First-principles data

crystal & space group & system & experiment & method & remark & result \\
\hline
Si2TeO7 & P-1 & - & - & r²SCAN+rVV10 & - & volume per atom 12.8 Å³/atom \\
Bi2 Cs1 Cu1 S4 & Cmc21, No. 36 & - & - & r²SCAN+rVV10 & - & electron band mass 0.33 mₑ \\
caesium metaarsenite (CsAsO2) & C2/c, No. 15 & - & - & r²SCAN+rVV10 & - & V_zz(As) -29.48 10²¹ V/m²; EFG asymmetry parameter η at As 0.75; zero-field NQR frequency ν_NQR of ⁷⁵As 120.8 MHz; ⁷⁵As quadrupole coupling constant 221.7 MHz \\
Ag1 Ca1 Pd1 & Pnma, No. 62 & - & - & r²SCAN, from the optical spectrum & - & Drude plasma frequency 4.03 eV \\
La3 Sb5 V1 & P63/mcm, No. 193 & - & - & a learned potential, at 300 K with vibrations, on a structure that the potential relaxed and DFT didn't & - & MLIP atomic volume at 300 K with phonon contributions 27.23 Å³/atom \\
Ra2SrCl6 & P-3m1 & - & - & r²SCAN+rVV10 & - & formation energy from the elements -2.93 eV/atom \\
K3AsS4 & R3c & - & - & r2SCAN meta-GGA & - & D_calc 2.36 g/cm3; ΔE vs. competing phases 14 meV per atom; E_coh 3.19 eV/atom \\
Br6 K1 Rb2 Sc1 & Fm-3m, No. 225 & - & - & HSE06 hybrid DFT & - & calculated smallest direct gap 4.69 eV \\
cristobalite-like boron orthophosphate & - & - & - & r²SCAN+rVV10 & without LO-TO splitting & ω_max(Γ) 1121 1/cm \\
Ca1 H3 Rh1 & Pm-3m, No. 221 & - & - & r2SCAN meta-GGA & - & ρ_ph(300 K) along the best-conducting direction (r2SCAN) 1.93 μΩ·cm; maximum-to-minimum directional resistivity ratio from the r²SCAN functional 1; Ziman resistivity ρ_e-ph at T = 77 K (r²SCAN) 0.14 μΩ·cm; phonon-limited TCR at 300 K 0.72 % per K; Drude mean free time of electrons at 300 K from the r2SCAN functional 66.2 fs; ħω_p (r²SCAN) 6.19 eV \\
Ca1 Cs2 H6 Sn1 & P4mm, No. 99 & - & - & G0W0 with spin-orbit coupling & - & calculated E_g 1.00 eV \\
Ba2 Br1 P7 & P21/m, No. 11 & temperature: 300 & - & Boltzmann equation in PET-OMAD, on a structure that the potential relaxed and DFT didn't & - & isotropic average of the lattice thermal conductivity κ_l at 300 K from MLP-based BTE calculations 0.82 W/m·K; lattice thermal conductivity (LTC) along the highest-LTC direction, MLFF-based BTE, 300 K 0.87 W/m·K; lowest directional lattice thermal conductivity at 300 K from the Boltzmann transport equation with a machine-learning interatomic potential 0.79 W/m·K; lattice thermal conductivity anisotropy ratio κ_max/κ_min at 300 K (BTE, machine-learned potential) 1.10; Tr(κ_L)/3 of the isotope-pure crystal at 300 K from the phonon Boltzmann equation with an ML interatomic potential 0.83 W/m·K; MLIP-BTE average phonon linewidth normalized by frequency at 300 K 2.7 % \\
Ti(SCN)2Cl2 & P21/c & - & - & r²SCAN+D4 & - & volume per atom 20.3 Å³/atom \\
lead monotelluride (PbTe) & P-6m2, No. 187 & - & PbTe (Fm-3m): formation enthalpy = -70.6 kJ/mol, or -0.366 eV per atom (at 298 K) & r²SCAN+rVV10 & - & formation energy from the elements -0.44 eV/atom \\
Au1 Na5 Sb2 & R-3m, No. 166 & - & - & r²SCAN+rVV10 & - & D_calc 4.30 g/cm3; ΔE vs. competing phases 11 meV per atom; E_coh 2.41 eV/atom \\
Cd1 Na2 Sb2 Sr1 & Pmc21, No. 26 & temperature: 300 & - & Boltzmann equation in PET-MAD, on a structure that the potential relaxed and DFT didn't & - & coherence fraction κ_C/κ_L at 300 K (MLIP, BTE) 20 %; 4ph share of the total scattering rate of heat-carrying phonons at 300 K (phonon BTE with an ML potential) 10 %; Λ_50 at 300 K (phonon BTE, MLIP) 8.5 nm \\
Cu1 Li1 S3 Zr1 & Cmc21, No. 36 & - & - & r²SCAN, of the electrons alone, at long wavelengths & - & optical anisotropy Δn 0.783; n 2.882 \\
HoHg & Pm-3m & - & - & r2SCAN meta-GGA & - & r2SCAN resistivity of a square wire of width 8 nm at 300 K 44.7 μΩ·cm \\
Al1 Li2 Pd1 & F-43m, No. 216 & - & - & r2SCAN meta-GGA & - & net magnetic moment μ 0.00 μB per atom \\
Ba1 Be1 Ge1 O4 & I-4, No. 82 & - & - & HSE06 hybrid DFT & - & calculated smallest direct gap 5.93 eV \\
Ge1 Sn2 Sr3 Te6 & Pm, No. 6 & gap: HSE06, wavelength: 589, thickness: 500 & - & r²SCAN with independent particles and HSE06's gap & - & independent-particle electronic dielectric constant 12.65 \\
ZrOSCl6 & P-1 & - & - & HSE06 hybrid DFT & - & calculated E_g 4.54 eV \\
Au1 Bi1 Ti6 & Pm-3, No. 200 & - & - & isotropic Eliashberg theory in PBEsol & - & superconducting critical temperature T_c from the isotropic Eliashberg equations 0.3 K \\
O6 Te1 Th1 Zn1 & Pna21, No. 33 & - & - & HSE06 hybrid DFT & - & calculated E_g 4.36 eV \\
β-lead orthophosphate & - & - & - & r²SCAN+rVV10 & - & lowest optical phonon frequency ω_opt(Γ) -20 1/cm; maximum zone-center phonon frequency with LO-TO splitting 1103 1/cm \\
La4 Th1 & I4/mmm, No. 139 & - & - & linear response in PBEsol & - & λ 1.67 \\
Cr1 Ru1 Ta2 & Fm-3m, No. 225 & - & - & DFT (PBEsol) & - & phonon-limited resistivity along the most conductive direction at 300 K 8.90 μΩ·cm; resistivity anisotropy ρ_max/ρ_min 1.00; electron-phonon resistivity at 77 K in the Ziman approximation 1.05 μΩ·cm; phonon-limited TCR at 300 K 0.38 % per K; Drude transport lifetime τ_tr at T = 300 K 36.1 fs; plasma frequency (PBEsol) 3.90 eV \\
Cu1 F5 Mg1 & C2/c, No. 15 & - & - & r2SCAN meta-GGA & - & calculated Kane energy E_P of the lowest direct interband transition 0.00 eV \\
KCdP & Pnma & - & - & HSE06+D3 & - & calculated smallest direct gap 1.30 eV; D_calc 4.50 g/cm3 \\
Pt5 Sr1 & P6/mmm, No. 191 & - & - & DFT (PBEsol) & - & twice the first moment of the Eliashberg function α²F(ω) 46 meV²; ω_ln 10.5 meV \\
As1 Sn1 Te1 & P-3m1, No. 164 & - & - & vdW-DF3-opt2 & - & volume per atom 28.6 Å³/atom \\
inverse spinel magnesium thioindate & Imma, No. 74 & - & MgIn2S4 (spinel, Fd-3m): density = 4.132 g/cm³ (X-ray density) & HSE06 hybrid DFT & - & calculated smallest direct gap 2.00 eV; D_calc 4.09 g/cm3; ΔE vs. competing phases -22 meV per atom \\